Relaxed structures from a DFT study of Si on O's site in ZnInGaO4 (R3m); ordered model, (1 Zn + 3 In)-coordinated O site, Si relaxed off the site, like an interstitial beside a vacancy

They can include metastable forms, forms that only their symmetry keeps from distorting, and reference structures, such as a clean host or a free molecule. Many lattices were held, and may come from another functional.

A supercell with the defect (9 Ga, 9 In, 35 O, 1 Si and 9 Zn atoms, charge +4), relaxed in r2SCAN:
63
Lattice="-4.9757 -8.6182 0 -9.9514 0 0 3.3171 -3.8303 -8.603" pbc="T T T"
Zn -9.979 -9.726 -8.538
Zn -8.13 -6.634 -8.466
Zn -1.838 -6.668 -8.37
O -4.985 -4.791 -8.182
O -8.244 -10.57 -8.127
O 0.02 -7.693 -8.089
O -1.683 -4.736 -8.118
O -1.695 -10.564 -7.985
O -4.969 -10.536 -8.048
O -6.561 -7.694 -7.995
O -3.396 -7.708 -7.978
O 1.656 -4.726 -8.02
Ga -8.269 -10.402 -6.27
Ga -5.104 -4.856 -6.336
O -1.656 -6.687 -6.167
Ga -1.555 -4.814 -6.233
Ga -4.97 -10.534 -6.072
O -9.925 -9.563 -6.061
Ga -9.935 -7.643 -6.065
O -8.285 -6.702 -6.148
Ga -8.307 -4.78 -6.062
O -3.379 -3.84 -6.091
O -0.014 -3.832 -6.054
Ga -11.61 -10.551 -6.046
O -6.64 -9.579 -6.017
O -3.306 -9.594 -5.963
Ga -6.62 -7.662 -6.03
Ga -3.348 -7.677 -6.012
O -4.986 -6.657 -5.977
O -6.618 -3.864 -5.971
Si -3.347 -3.834 -4.408
O -1.935 -4.64 -4.2
O -3.33 -2.21 -4.165
O -6.642 -7.655 -4.093
O -9.988 -7.596 -4.142
O -3.294 -7.598 -4.096
O -8.352 -4.791 -4.125
O -4.738 -4.609 -4.076
O -6.524 -1.964 -4.072
O -0.032 -1.941 -4.1
In -13.269 -9.575 -3.089
In -9.957 -9.496 -3.131
In -8.301 -6.69 -3.072
In -6.696 -3.859 -3.125
In -6.596 -9.583 -3.027
In -11.653 -6.664 -2.987
In -4.953 -6.7 -3.03
In -9.985 -3.791 -3.006
O -8.312 -8.683 -2.069
O -11.604 -8.628 -2.064
O -4.954 -8.606 -2.015
O -9.995 -5.705 -2.041
O -6.589 -5.692 -2.033
O -8.259 -2.867 -2.026
O -3.336 -5.728 -1.903
O -1.649 -2.844 -1.88
In -3.652 -3.593 -1.667
Zn -11.627 -8.622 -0.156
Zn -8.264 -8.589 -0.078
Zn -5.023 -8.591 -0.088
Zn -9.894 -5.721 -0.07
Zn -8.297 -2.92 -0.093
Zn -6.636 -5.76 -0.03

A supercell with the defect (25 Ga, 25 In, 99 O, 1 Si and 25 Zn atoms, charge +4), relaxed in r2SCAN:
175
Lattice="-8.2929 -4.7879 8.603 0 9.5758 8.603 -8.2929 4.7879 -8.603" pbc="T T T"
Zn -8.436 4.869 -8.239
O -8.289 4.784 -6.139
Ga -9.992 3.801 -6.009
Ga -6.614 3.817 -5.997
Ga -8.288 6.751 -6.009
O -9.933 3.829 -4.095
O -6.634 3.829 -4.093
O -8.283 6.686 -4.095
In -11.607 4.785 -3.054
In -9.949 7.657 -3.054
In -13.231 1.897 -2.978
In -9.941 1.916 -3.021
In -6.633 1.913 -2.992
In -3.324 1.918 -3.024
In -8.291 4.786 -2.976
In -4.974 4.787 -2.991
In -6.631 7.65 -3.021
In -8.259 10.508 -2.977
O -11.598 2.879 -1.964
O -8.293 2.867 -1.958
O -4.966 2.866 -1.96
O -6.63 5.747 -1.958
O -9.968 5.754 -1.977
O -8.293 8.603 -1.964
Zn -9.914 0.006 0.001
Zn -3.358 0.006 -0.004
Zn -11.588 2.902 0.008
Zn -8.296 2.872 0.013
Zn -4.975 2.871 0.012
Zn -1.685 2.904 -0.005
Zn -6.636 5.747 0.013
Zn -9.966 5.753 -0.011
Zn -8.308 8.583 0.008
Zn -4.963 8.581 0.001
Zn -13.107 0.063 0.17
Zn -6.609 11.318 0.17
O -6.634 1.897 0.545
O -8.312 4.798 0.546
O -4.961 4.795 0.545
O -9.965 1.907 0.564
O -3.299 1.904 0.562
O -13.271 1.971 0.589
O -11.636 4.813 0.568
O -9.988 7.669 0.569
O -6.634 7.674 0.564
O -8.343 10.506 0.589
Ga -13.162 7.598 2.282
Ga -4.98 -0.954 2.535
Ga -8.289 -0.94 2.517
O -13.26 -0.012 2.454
O -9.937 0 2.533
O -6.63 -0.01 2.52
O -3.331 -0.007 2.538
Ga -9.952 1.92 2.525
Ga -6.634 1.916 2.501
Ga -3.318 1.915 2.529
O -11.61 2.887 2.535
O -8.295 2.872 2.494
O -4.971 2.869 2.491
O -1.66 2.887 2.538
Ga -14.93 4.811 2.539
Ga -11.611 4.789 2.534
Ga -8.299 4.79 2.5
Ga -4.977 4.786 2.501
Ga -1.665 4.788 2.535
O -6.636 5.746 2.495
O -3.307 5.746 2.52
O -13.277 5.78 2.532
O -9.968 5.754 2.529
Ga -3.331 7.647 2.517
Ga -9.954 7.659 2.534
Ga -6.639 7.657 2.525
O -11.645 8.607 2.532
O -8.306 8.609 2.536
O -4.969 8.604 2.534
Ga -11.633 10.522 2.539
O -6.621 11.487 2.454
Ga -11.573 -0.984 2.569
Ga -13.269 1.939 2.563
O -14.927 2.913 2.552
Ga -8.314 10.52 2.563
Ga -4.936 10.513 2.569
O -9.987 11.469 2.552
O -6.634 1.905 4.441
O -8.312 4.798 4.439
O -4.967 4.792 4.441
O -13.536 7.814 4.433
O -11.618 -0.964 4.502
O -8.289 -0.985 4.472
O -4.983 -1.025 4.492
O -13.282 1.896 4.493
O -9.968 1.914 4.469
O -3.305 1.907 4.474
O -14.93 4.842 4.511
O -11.684 4.831 4.484
O -1.604 4.826 4.492
O -10.027 7.701 4.484
O -6.643 7.674 4.469
O -3.292 7.67 4.472
O -11.659 10.507 4.511
O -4.975 10.542 4.502
O -8.284 10.553 4.493
In -8.302 -2.831 5.539
In -9.961 0.012 5.541
In -6.628 0.001 5.492
In -11.625 2.881 5.53
In -8.304 2.875 5.475
In -4.972 2.869 5.482
In -3.316 5.737 5.492
In -9.977 5.759 5.474
In -6.642 5.752 5.475
In -8.308 8.625 5.53
In -4.992 8.618 5.541
In -1.699 8.603 5.539
In -13.312 5.75 5.626
In -11.637 8.652 5.626
O -6.639 3.832 6.496
O -9.963 3.857 6.548
O -8.323 6.698 6.548
O -6.65 -2.006 6.584
O -9.938 -1.931 6.622
O -8.278 0.945 6.56
O -4.993 0.945 6.568
O -11.596 0.971 6.62
O -13.276 3.828 6.634
O -3.316 3.849 6.568
O -11.677 6.741 6.587
O -4.958 6.695 6.56
O -1.589 6.76 6.585
O -9.955 9.581 6.634
O -6.64 9.555 6.62
O -3.297 9.57 6.622
O -14.945 6.705 6.751
O -13.28 9.588 6.75
In -15.298 8.831 6.959
Zn -6.635 3.83 8.396
Zn -8.291 0.902 8.497
Zn -4.983 0.908 8.508
Zn -9.999 3.856 8.478
Zn -3.279 3.86 8.508
Zn -8.34 6.73 8.478
Zn -4.928 6.728 8.497
Zn -6.627 -1.9 8.597
Zn -11.602 0.958 8.585
Zn -11.587 6.688 8.577
Zn -1.669 6.687 8.597
Zn -6.632 9.567 8.584
O -8.284 2.885 9.009
O -5.002 2.887 9.027
O -6.641 5.73 9.01
O -14.913 8.609 9.108
O -8.294 -2.806 9.194
O -9.929 0.02 9.168
O -6.641 0.016 9.163
O -11.571 2.878 9.166
O -13.185 5.708 9.203
O -9.92 5.726 9.161
O -3.336 5.741 9.163
O -11.537 8.563 9.202
O -8.279 8.58 9.166
O -4.983 8.587 9.168
O -1.718 8.584 9.194
Ga -8.407 2.81 10.859
Ga -6.638 5.874 10.86
O -8.295 0.996 11.146
O -6.653 3.84 11.098
Ga -9.918 5.725 11.118
O -5.011 6.684 11.145
O -9.924 3.809 11.178
O -11.549 6.667 11.201
O -8.262 6.689 11.178
Si -6.635 3.829 12.79
O -8.032 3.03 13.062
O -6.64 5.44 13.06
O -9.849 5.685 13.149

A supercell with the defect (9 Ga, 9 In, 35 O, 1 Si and 9 Zn atoms, charge +4), relaxed in HSE06:
63
Lattice="-4.9688 -8.6062 0 -9.9376 0 0 3.3125 -3.825 -8.6122" pbc="T T T"
Zn -9.963 -9.711 -8.546
Zn -8.124 -6.633 -8.477
Zn -1.823 -6.667 -8.377
O -4.981 -4.793 -8.199
O -8.233 -10.562 -8.12
O -4.963 -10.528 -8.052
O 0.02 -7.682 -8.105
O -1.682 -4.734 -8.11
O -1.69 -10.555 -7.988
O -6.553 -7.687 -7.998
O -3.387 -7.699 -7.975
O 1.655 -4.726 -8.02
Ga -5.104 -4.859 -6.367
Ga -8.258 -10.389 -6.271
O -1.644 -6.683 -6.166
Ga -1.548 -4.815 -6.235
Ga -11.594 -10.542 -6.054
Ga -4.964 -10.526 -6.078
O -9.91 -9.551 -6.074
Ga -9.918 -7.638 -6.065
O -8.275 -6.699 -6.145
Ga -8.294 -4.779 -6.066
O -3.393 -3.849 -6.098
O -0.013 -3.833 -6.055
O -6.631 -9.571 -6.022
O -3.302 -9.587 -5.968
Ga -6.609 -7.656 -6.034
Ga -3.343 -7.671 -6.016
O -4.981 -6.646 -5.985
O -6.604 -3.867 -5.981
Si -3.352 -3.837 -4.424
O -1.941 -4.636 -4.213
O -3.329 -2.217 -4.18
O -6.629 -7.651 -4.097
O -9.971 -7.598 -4.143
O -3.29 -7.593 -4.102
O -8.336 -4.79 -4.13
O -4.731 -4.604 -4.055
O -6.511 -1.967 -4.075
O -0.03 -1.943 -4.103
In -13.249 -9.567 -3.097
In -9.945 -9.49 -3.132
In -8.286 -6.687 -3.088
In -6.687 -3.86 -3.134
In -6.582 -9.575 -3.034
In -11.636 -6.665 -2.997
In -4.943 -6.696 -3.034
In -9.966 -3.789 -3.014
O -8.297 -8.679 -2.086
O -11.589 -8.622 -2.075
O -9.982 -5.702 -2.061
O -4.945 -8.599 -2.03
O -6.58 -5.69 -2.048
O -8.244 -2.87 -2.042
O -3.324 -5.733 -1.91
O -1.641 -2.845 -1.896
In -3.629 -3.604 -1.68
Zn -11.607 -8.615 -0.16
Zn -8.254 -8.587 -0.083
Zn -5.019 -8.583 -0.098
Zn -9.883 -5.721 -0.076
Zn -8.283 -2.928 -0.102
Zn -6.626 -5.754 -0.033

A supercell with the defect (9 Ga, 9 In, 35 O, 1 Si and 9 Zn atoms, charge +4), relaxed in PBEsol:
63
Lattice="-4.9748 -8.6167 0 -9.9497 0 0 3.3166 -3.8296 -8.5971" pbc="T T T"
Zn -9.977 -9.73 -8.538
Zn -8.126 -6.635 -8.465
Zn -1.823 -6.679 -8.347
O -4.982 -4.796 -8.172
O -8.244 -10.576 -8.124
O 0.017 -7.694 -8.099
O -1.682 -4.744 -8.12
O -1.695 -10.57 -7.988
O -4.968 -10.541 -8.05
O -6.558 -7.698 -7.998
O -3.391 -7.713 -7.982
O 1.659 -4.728 -8.02
Ga -8.268 -10.406 -6.265
Ga -5.104 -4.863 -6.324
O -8.286 -6.708 -6.157
O -1.652 -6.691 -6.166
Ga -1.558 -4.814 -6.228
Ga -11.608 -10.555 -6.05
Ga -4.97 -10.539 -6.073
O -9.926 -9.561 -6.066
Ga -9.932 -7.646 -6.057
Ga -8.307 -4.785 -6.062
O -3.372 -3.845 -6.083
O -0.014 -3.837 -6.054
O -6.637 -9.582 -6.014
O -3.305 -9.599 -5.963
Ga -6.619 -7.667 -6.03
Ga -3.349 -7.683 -6.011
O -4.986 -6.667 -5.974
O -6.621 -3.869 -5.961
Si -3.348 -3.837 -4.384
O -1.924 -4.65 -4.189
O -3.333 -2.196 -4.166
O -6.644 -7.658 -4.09
O -9.985 -7.599 -4.136
O -3.291 -7.604 -4.095
O -8.356 -4.801 -4.123
O -4.757 -4.625 -4.088
O -6.52 -1.968 -4.07
O -0.029 -1.947 -4.1
In -13.264 -9.58 -3.091
In -9.954 -9.498 -3.13
In -8.299 -6.695 -3.063
In -6.698 -3.867 -3.133
In -6.593 -9.585 -3.028
In -11.649 -6.671 -2.984
In -4.953 -6.707 -3.031
In -9.98 -3.797 -3.002
O -8.309 -8.689 -2.065
O -11.602 -8.634 -2.063
O -4.949 -8.611 -2.016
O -9.991 -5.711 -2.037
O -6.586 -5.694 -2.032
O -8.253 -2.872 -2.026
O -3.337 -5.737 -1.909
O -1.642 -2.843 -1.883
In -3.642 -3.601 -1.674
Zn -11.626 -8.629 -0.155
Zn -8.262 -8.597 -0.078
Zn -5.016 -8.598 -0.091
Zn -9.894 -5.728 -0.068
Zn -8.292 -2.922 -0.093
Zn -6.633 -5.766 -0.034
